Within GW (G₀W₀@HSE06), antifluorite Rb2Te in Fm-3m (start: HSE06) is found to have a computed band gap of 3.87 eV. Measurements on Rb2Te (phase not stated) find a band gap of 3.3 eV.
Within GW (G₀W₀@r2SCAN), monoclinic Li₃TaO₄ (lithium tantalum oxide) in #13 (start: r²SCAN) is found to have a computed band gap of 7.00 eV. In the lab, Li3TaO4 (alloy, Fm-3m) shows a band gap of 4.65 eV.
tetragonal CoFeMoO₆ (cobalt iron molybdenum oxide) in #102 was studied in r2SCAN+rVV10, where its computed band gap equals 0.65 eV.
tetragonal Cd₂GeSe₄ in #121 was studied in GW (G₀W₀@r2SCAN), where its computed band gap equals 2.70 eV.